Computed values

Crystal, Space group, Functional, Remark, Energy of formation [eV per atom], observed
rock-salt KCl, -, vdW-DF3-opt2, -, -2.15, "formation enthalpy -437 kJ/mol, or -2.26 eV/atom (298 K)"
Sn2P2Se6, P21/c, DFT (LDA), -, -0.24, -
A15 Nb3Pb, Pm-3n, r2SCAN0, -, -0.10, "formation enthalpy -41.6 kJ/mol, or -0.1078 eV/atom (high-temperature direct synthesis calorimetry)"
α-V2O5, Pmmn, DFT (LDA), -, -2.55, formation enthalpy -370.6 kcal/mol (298.15 K)
Li2In2SiSe6, Cc, r2SCAN0, -, -0.99, -
full-Heusler Rh2MnGe, -, PBE+D3, -, -0.47, -
tetragonal perovskite BaTiO3, -, SCAN, -, -3.45, formation enthalpy -1659.8 kJ/mol (298 K)
CuNb3O8, P21/c, revPBE+D3, -, -2.19, -
AlB2-type ScB2, P6/mmm, "PET-MAD (a learned potential that was trained on r2SCAN), at its own relaxed structure and not DFT's", -, -0.93, formation enthalpy -63.3 kcal/mol (298 K)
Li2Mo2O5(SeO3)2, Pmn21, DFT-r2SCAN, -, -1.72, -
Ag3VO4, C2/c, RPBE, -, -1.06, -
scheelite-type SrWO4, -, vdW-DF3-opt2, -, -2.86, formation enthalpy -1621.3 kJ/mol (298 K)
defect chalcopyrite HgGa2S4, -, DFT-r2SCAN, -, -0.68, -
InF3, R-3c, "MACE-MPA-0 (a learned potential that was trained on PBE), at its own relaxed structure and not DFT's", -, -2.49, formation enthalpy -1189.9 kJ/mol (298 K)
LaCoGe3, I4mm, RPBE, -, -0.57, -
rhombohedral Cs4PbBr6, -, r2SCAN0, -, -1.86, -
CsBi3Se5, Pnma, r2SCAN+D4, -, -0.67, -
chalcopyrite AgInSe2, I-42d, vdW-DF-cx, -, -0.33, formation enthalpy -241.8 kJ/mol
dimorphite (As4S3), Pnma, DFT-r2SCAN, -, -0.14, -
MoI2, Cmce, rVV10, -, -0.30, formation enthalpy -105 kJ/mol
RbAuI3, C2/m, vdW-DF2, -, -0.74, -
CsTa3O6(SeO3)2, P-3m1, optB88-vdW, -, -2.34, -
ScAlO3 perovskite, Pnma, optB86b-vdW, -, -3.50, -
AgPd(IO3)3, P-1, DFT-PBEsol, it relaxed far from the starting structure, -0.35, -
AlB2-type NbB2, P6/mmm, r2SCAN-L, -, -0.70, "formation enthalpy -219 kJ/mol (298 K, calorimetry)"
Ti2GaN, P6_3/mmc, SCAN, -, -1.35, -
BaCuSF, P4/nmm, DFT-r2SCAN, -, -2.28, -
Li2WO4-I, -, r2SCAN+D4, -, -2.44, "formation enthalpy -1603 kJ/mol, or -2.373 eV/atom"
BaH2, Pnma, BLYP, -, -0.55, formation enthalpy -40.9 kcal/mol (distorted PbCl2 type)
rock-salt ThS, -, r2SCANh, -, -2.07, "formation enthalpy -399.6 kJ/mol (cubic, 298 K)"
Na2Ti2Sb2O, I4/mmm, revPBE+D3, -, -1.09, -
α-Bi2O2(SeO3), -, BLYP, -, -1.11, "formation enthalpy -959.49 kJ/mol (298.15 K, determinations scatter widely, none recommended, calorimetry)"